crystal, space group, system, method, remark, result, measured
2H-WSe2, P63/mmc, -, r2SCAN+rVV10, -, CBM effective mass 0.53 m_0, -
PdPtGe, "Amm2, no. 38", "[010], [001] shear strain component = +5.4%", PW91, -, density of electronic states g(E) within roughly 0.2 eV on either side of the Fermi level 0.229 states/eV per atom, -
NbWTi2O8, "Immm, no. 71", -, PBEsol, -, mean atomic volume 11 Å3/atom, -
GeTa4C4Sn, "Imm2, no. 44", -, MACE-MPA-0 (machine-learned potential), without LO-TO splitting, highest Γ-point phonon frequency 540 1/cm, -
SiGe, "P-6m2, no. 187", -, GW (G0W0@LDA), -, calculated minimum vertical band gap 0.770 eV, -
LaBiAl2O6, "P4_2/mcm, no. 132", -, SevenNet-l3i5+D3(BJ) (machine-learned potential), -, highest zone-center phonon frequency of the computed cell 747.1 1/cm; relative energy E_rel (reference: I-42m ordering) 2.521 meV per atom, -
NiAuSn6Bi2, "C2, no. 5", -1.5% (010) biaxial strain, PET-OMat-S (machine-learned potential), -, mean atomic volume 26 Å3/atom, -
Ta2O5, "Pmmn, no. 59", [001] axis strained uniaxially by -1.5%, PBE, -, lattice constant a 3.877 Å; b 13.15 Å; cell parameter along the c axis 3.847 Å; mass per unit volume 7.483 g/cm^3; mean nearest-neighbor separation 1.944 Å; min. Ta–1NN distance 1.916 Å, "unstrained Ta2O5 (α, tetragonal): density = 8.53 g/cm³ (X-ray)"
Nb4AlTe8, F-43m, -1.5% biaxial strain in the (111) plane, rev-vdW-DF2, -, density of electronic states g(E) within roughly 0.4 eV on either side of the Fermi level 0.497 states/eV per atom, -
LiHNb2O6, "R3, no. 146", at 6 gigapascals, PBE0@PBE, -, calculated bandgap energy 5.6 eV, -
PdSeS, "Pca2_1, no. 29", -, LAK, doubtful: it includes the strain energy of another functional's geometry, formation energy from the elements -0.3 eV/atom, -
SbInSe2Te, R3m, -, SevenNet-l3i5+D3(BJ) (machine-learned potential), -, elastic modulus C44 21.37 GPa; Poisson's ratio (Voigt–Reuss–Hill average) 0.373, -
CuIn, "R-3m, no. 166", -, LDA, -, mean atomic volume 17 Å3/atom, -
TiNbRu4Al2, Pmm2, -, PBEsol, -, mean atomic volume 14 Å3/atom, -
BaYbPBr, "R3m, no. 160", [0001] axis strained uniaxially by -3.6%, PET-OMat-S (machine-learned potential), doubtful: it relaxed to a cell whose proportions differ from the given one's by over 8%, mean atomic volume 29 Å3/atom, -
WCoSi, Pnma, -, LAK, "doubtful: the average over energy may be far from the value at the Fermi level itself, and can even change the other way", density of electronic states g(E) within roughly 0.4 eV on either side of the Fermi level 0.605 states/eV per atom, -
MnFe2, "P-3m1, no. 164", -1.5% (0001) biaxial strain, MACE-MPA-0 (machine-learned potential), -, mean atomic volume 11 Å3/atom, -
MnFe2Pt2Co7, "Pmm2, no. 25", "[100], [010] shear strain component = +3%", PBE, -, mean nearest-neighbor separation 2.504 Å; min. Pt–1NN distance 2.566 Å; longest Pt–X distance (X = first-shell neighbor) 2.774 Å, -
BAl2N2As, "I-4m2, no. 119", -, rev-vdW-DF2, -, mean atomic volume 12 Å3/atom, -
Ag2Cu3NiSn2, "Pm, no. 6", -, AM05, -, density of electronic states g(E) within roughly 0.2 eV on either side of the Fermi level 0.341 states/eV per atom, -
NbWCN, P3m1, -, PBE, -, density of electronic states g(E) within roughly 0.2 eV on either side of the Fermi level 0.247 states/eV per atom; average Fermi velocity 3.915 10⁵ m/s, -
KSrAu2Al2, "Cm, no. 8", -, PBE, -, mass per unit volume 6.315 g/cm^3; mean nearest-neighbor separation 2.826 Å; lattice constant a 10.95 Å; b 4.943 Å; cell parameter along the c axis 7.709 Å; angle between the a and c axes of the conventional cell 133.6 °, -
CdHgSSe, "R3m, no. 160", at 2 gigapascals, PBEsol, -, calculated bandgap energy 0.0 eV, -
SnSi3C2Ge2, "P3m1, no. 156", -, LDA, -, lattice constant a 3.567 Å; cell parameter along the c axis 23.93 Å; mass per unit volume 4.689 g/cm^3; mean nearest-neighbor separation 2.063 Å; min. Ge–1NN distance 2.277 Å; longest Ge–X distance (X = first-shell neighbor) 2.381 Å, -
CdHgZn2S4, "P3m1, no. 156", "P3m1 site ordering, fraction of unlike pairs = 30%", r2SCAN, -, m_h* (harmonic average over directions) 0.532 m_0; energy relative to the P3m1 ordering with 20% unlike pairs 1.187 meV per atom, -
SnSi3O8, "Immm, no. 71", -, PBEsol, doubtful: two programs disagree under PBEsol, lowest q = 0 optical phonon frequency ν_opt (minus sign if imaginary) 94.45 1/cm, -
Ru4Pt, "I4/mmm, no. 139", -, PBE, -, density of electronic states g(E) within roughly 0.2 eV on either side of the Fermi level 0.975 states/eV per atom; intraband plasma frequency ω_p (isotropic average) 7.316 eV; ab-plane unscreened plasma frequency 8.150 eV; intraband plasma frequency ω_p (E ∥ c) 5.265 eV; directionally averaged resistivity–mean free path product 5.554 10⁻¹⁶ Ω m²; ρλ perpendicular to the c-axis 4.405 10⁻¹⁶ Ω m², -
La3Ti2AlO9, P4/mmm, +1% biaxial strain in the (100) plane, LDA, -, density of electronic states g(E) within roughly 0.4 eV on either side of the Fermi level 0.264 states/eV per atom, -
SiO2, "Imma, no. 74", +1.6% (100) biaxial strain, r2SCAN, -, CBM effective mass 0.62 m_0, "SiO2 (amorphous): electron mass = 0.5 m_e (film, tunnelling effective mass, thermally grown thin oxide, Fowler-Nordheim tunnelling)"
hexagonal LaCl3, P63/m, -0.8% biaxial strain in the (0001) plane, PET-MAD-S 1.6 (machine-learned potential), -, elastic strain energy 0.436 meV per atom; average in-plane stress (σ_xx + σ_yy)/2 (tensile > 0) -0.308 GPa, -
MnTe2, "Pa-3, no. 205", -, LDA, doubtful, formation energy from the elements -0.1 eV/atom, "formation enthalpy = -125 kJ/mol (at 298 K, from electromotive forces at 300–450 K)"
SnGeSSe, "Pm, no. 6", -, PBE0@PBE, -, calculated minimum vertical band gap 1.865 eV, -